Calculated properties

Q: What does PBEsol+SOC give for KLa₂RuO₆ [C2/m, no. 12] (remark: not the ground state)?
A: The maximum site-projected spin moment is 1.937 μ_B and the magnitude of the largest atomic orbital magnetic moment is 0.033 μ_B.

Q: What does TPSSh give for orthorhombic CuGeO₃ [Pmma, no. 51] (-0.5% axial strain in the [010] direction) (remark: not the ground state)?
A: The maximum site-projected spin moment is 0.701 μ_B.

Q: What does LDA+U give for CaMn₃O₆ [R3, no. 146]?
A: The maximum site-projected spin moment is 4.540 μ_B.

Task: estimate the HSE06 hybrid DFT result for Na₂RuClBr₅ [I4mm, no. 107].
Answer: maximum site-projected spin moment 1.503 μ_B

Q: What does r2SCAN+SOC give for Ba₂RuAlO₆ [Fm3̄m, no. 225] (remark: not the ground state)?
A: The maximum site-projected spin moment is 1.910 μ_B and the magnitude of the largest atomic orbital magnetic moment is 0.023 μ_B.

Q: What does HSE06+D3(BJ) give for HfVSe₃Te [P3m1, no. 156] (in the unit cell of HfSnSe₃Te)?
A: The maximum site-projected spin moment is 1.548 μ_B.

Q: What does HSE06 hybrid DFT give for FePbF6 [R-3]?
A: The maximum site-projected spin moment is 4.200 μ_B.

Q: What does AM05+U give for CrSbF6 [R-3] (+4.5% shear strain between [1-100] and [0001])?
A: The maximum site-projected spin moment is 2.909 μ_B.

Q: What does optB88-vdW give for Cu₂MnSiSe₄ [I4̄2m, no. 121] (in the unit cell of Cu₂CdSiSe₄)?
A: The maximum site-projected spin moment is 4.190 μ_B.

Task: estimate the mBEEF result for AcCuTeO₆ [P312, no. 149] (+2.4% [112̄0]/[0001] shear strain).
Answer: maximum site-projected spin moment 0.991 μ_B

Q: What does PBEsol+U give for BaNiZnF6 [P312]?
A: The maximum site-projected spin moment is 1.777 μ_B.

Task: estimate the r2SCAN+rVV10 result for V₂O₂IBr₃ [P1, no. 1] (remark: doubtful).
Answer: maximum site-projected spin moment 0.826 μ_B

Q: What does r2SCAN+D3(BJ)-ATM give for Ba₂RuInO₆ [Fm3̄m, no. 225] (+0.5% biaxial strain parallel to (111)) (remark: not the ground state)?
A: The maximum site-projected spin moment is 1.759 μ_B, the energy difference ΔE with respect to the unstrained lattice is 0.633 meV atom⁻¹ and the average of the two in-plane principal stresses (tension taken as positive) is 1.461 GPa.

Task: estimate the TASK result for MnO [P63mc] (on the lattice of CdO).
Answer: maximum site-projected spin moment 4.639 μ_B
As measured, unstrained MnO (rocksalt with rhombohedral distortion below the Neel temperature, Fm-3m) has an ordered moment of 4.892 μB (for Mn).

Task: estimate the CAM-B3LYP result for Tl₂MnSnTe₄ [I4̄2m, no. 121].
Answer: maximum site-projected spin moment 4.636 μ_B

Q: What does TASK give for TaV2MoO6 [R3] (at 5 GPa) (remark: doubtful)?
A: The maximum site-projected spin moment is 2.472 μ_B.

Task: estimate the DFT (PBEsol) result for GdAlO₃ [R3̄c, no. 167].
Answer: maximum site-projected spin moment 6.787 μ_B
Measurements on GdAlO3 (Pnma) find an ordered moment of 6.1 μB (for Gd, below 0.83 of the Néel temperature, neutron diffraction).

Task: estimate the HSE06 hybrid DFT result for WVTe₄ [Amm2, no. 38].
Answer: maximum site-projected spin moment 1.481 μ_B

Task: estimate the HSE06 hybrid DFT result for wolframite-type NiMoO₄ (+1.2% axial strain in the [100] direction) (remark: not the ground state).
Answer: maximum site-projected spin moment 1.749 μ_B, energy difference ΔE with respect to the unstrained lattice 0.792 meV atom⁻¹ and σ (uniaxial, tension positive) 2.013 GPa
Measurements on unstrained NiMoO4 (C2/m) find an ordered moment of 1.62 μB (for Ni, 1.5 K, neutron powder diffraction).

Q: What does PBEsol+SOC give for CuSiO₃ [Pmma, no. 51] (-1% biaxial strain parallel to (001)) (remark: not the ground state)?
A: The maximum site-projected spin moment is 0.633 μ_B and the magnitude of the largest atomic orbital magnetic moment is 0.062 μ_B.

Task: estimate the HSE03 result for Ca4CdCuO6 [C2/m].
Answer: maximum site-projected spin moment 0.616 μ_B

Q: What does TM give for Cu₂CrInO₄ [C2/m, no. 12] (remark: not the ground state)?
A: The maximum site-projected spin moment is 2.806 μ_B.

Task: estimate the DFT-LDA result for Cd₃MnSe₄ [R3m, no. 160] (remark: not the ground state).
Answer: maximum site-projected spin moment 4.689 μ_B

Q: What does r2SCAN meta-GGA give for NiPtF₆ [R3̄, no. 148] (-0.75% biaxial strain parallel to (101̄0))?
A: The maximum site-projected spin moment is 1.733 μ_B, the energy difference ΔE with respect to the unstrained lattice is 0.423 meV atom⁻¹ and the average of the two in-plane principal stresses (tension taken as positive) is -0.753 GPa.